Crystal & Symmetry & Functional & Result & experiment \\
\hline
beta-NaFeO$_2$ & - & r2SCAN+U & largest local moment 3.70 Bohr magnetons; μ$_{0M}$ 0.00 T; magnetic energy difference ΔE = E$_{other}$ − E$_{FM}$ (lowest-energy other order) -282 meV per magnetic atom & ordered moment = 4.2 μB (β, for Fe, 290 K); NaFeO2 (R-3m): saturation moment per atom = 1.25 μB (in a saturating field, pulsed-field magnetization to 25 T) \\
FePd$_2$Pt$_5$ & I4/mmm & r2SCAN & largest local moment 3.57 Bohr magnetons; μ$_{0M}$ 0.58 T; modulus of the electron spin polarization P(E$_F$) 8 %; magnetic energy difference ΔE = E$_{other}$ − E$_{FM}$ (lowest-energy other order) 13 meV per magnetic atom & - \\